At the r2SCAN+U+rVV10 level, MnSn2Br6 (space group C2/m, No. 12) shows a volume of 29 Å³/atom.
According to r²SCAN, a configurationally random alloy of ZnO0.969S0.031 (space group F-43m, No. 216) has a volume of 12 Å³/atom.
According to r²SCAN, a configurationally random alloy of La3Nb0.7Sb0.3O7 (space group Cmcm, No. 63) (remark: The cell didn't keep the structure that is given, since the atoms of one kind of site moved 0.17 Å together, so its values are those of a distorted form) has a volume of 15 Å³/atom.
According to r²SCAN, a random alloy of TiC0.5N0.5 (space group Fm-3m) has a volume of 10 Å³/atom.
According to r2SCAN+U, a configurationally random alloy of LaV0.5Ti0.5O3 (space group Pnma, No. 62) has a volume of 12 Å³/atom.
According to r2SCAN+rVV10, a random alloy of B0.967Mn0.033N (space group P63/mmc) (remark: The cell didn't keep the structure that is given, since its atoms moved up to 1.1 Å from their sites, so its values are those of a distorted form) has a volume of 9 Å³/atom.
According to r2SCAN+rVV10, CsHg2F7 (space group Cmmm) has a volume of 18 Å³/atom.
According to r2SCAN+rVV10, a configurationally random alloy of PtSe1.257S0.743 (space group P-3m1, No. 164) has a volume of 20 Å³/atom.
At the r²SCAN level, Ba3Nb16O23 (space group Cmmm, No. 65) shows a volume of 13 Å³/atom.
At the r²SCAN level, a configurationally random alloy of Mn0.75Co0.25Pt3 (space group Pm-3m, No. 221) shows a volume of 15 Å³/atom.
At the r²SCAN level, NaPr2IrO6 (space group P21/c) shows a volume of 13 Å³/atom. Experiment gives it a volume of 13.03 Å³/atom (diffraction).
According to r2SCAN+rVV10, Au(O2)F (space group C2221) has a volume of 13 Å³/atom.
At the r2SCAN+U level, a random alloy of Mo0.75Ge0.25O2 (space group P42/mnm) shows a volume of 11 Å³/atom.
According to r2SCAN+U, LaTi2O5 (space group Pmmn, No. 59) has a volume of 13 Å³/atom.
At the r2SCAN+rVV10 level, a random alloy of ZrSe1.125S1.875 (space group P21/m) shows a volume of 22 Å³/atom.
At the r²SCAN level, a configurationally random alloy of Al0.75B0.25N (space group P6_3mc, No. 186) shows a volume of 9 Å³/atom.
According to r²SCAN, a configurationally random alloy of SrGa2Al2O7 (space group C2/c, No. 15) has a volume of 14 Å³/atom.
At the r²SCAN level, Hf4C3N (space group R-3m, No. 166) shows a volume of 12 Å³/atom.
According to r²SCAN, a configurationally random alloy of BaSi0.625Ge0.375O3 (space group P2_12_12_1, No. 19) has a volume of 16 Å³/atom.
At the r2SCAN+rVV10 level, Ca3Rh (space group Cmcm, No. 63) shows a volume of 30 Å³/atom.
According to r²SCAN, a configurationally random alloy of Cu3Sb0.625As0.375S4 (space group I-42m, No. 121) has a volume of 19 Å³/atom.
According to r²SCAN, a configurationally random alloy of C0.933Sn0.067 (space group Fd-3m, No. 227) (remark: Its mixing energy is beyond any such alloy's, so the calculation probably failed) has a volume of 7 Å³/atom.
At the r²SCAN level, MoCr2MnAl2 (space group P4mm, No. 99) shows a volume of 14 Å³/atom.
At the r²SCAN level, a random alloy of TiO1.875Se0.125 (space group Pbca) shows a volume of 11 Å³/atom.
At the r2SCAN+rVV10 level, NaGeP (space group R3m) shows a volume of 21 Å³/atom.
At the r2SCAN+rVV10 level, a configurationally random alloy of Sn0.233Y0.767Te (space group Fm-3m, No. 225) (remark: The cell didn't keep the structure that is given, since its atoms moved up to 1.5 Å from their sites, so its values are those of a distorted form) shows a volume of 31 Å³/atom.
At the r²SCAN level, a configurationally random alloy of Lu0.625Gd0.375TaO4 (space group P2/c, No. 13) shows a volume of 12 Å³/atom.
At the r²SCAN level, a random alloy of Ru0.75Ge0.25O2 (space group P42/mnm) shows a volume of 10 Å³/atom.
According to r²SCAN, a configurationally random alloy of Ag1.5Cu0.5CdGeS4 (space group Pmn2_1, No. 31) has a volume of 22 Å³/atom.
At the r2SCAN+rVV10 level, MnRuSe2 (space group P-4m2, No. 115) shows a volume of 20 Å³/atom.
At the r²SCAN level, SrFe2As2 (space group I4/mmm, No. 139) shows a volume of 20 Å³/atom. When SrFe2As2 (I4/mmm) is measured, the volume is 19.04 Å³/atom (diffraction).
According to r²SCAN, Hf2O(PO4)2 (space group Cmce, No. 64) has a volume of 13 Å³/atom.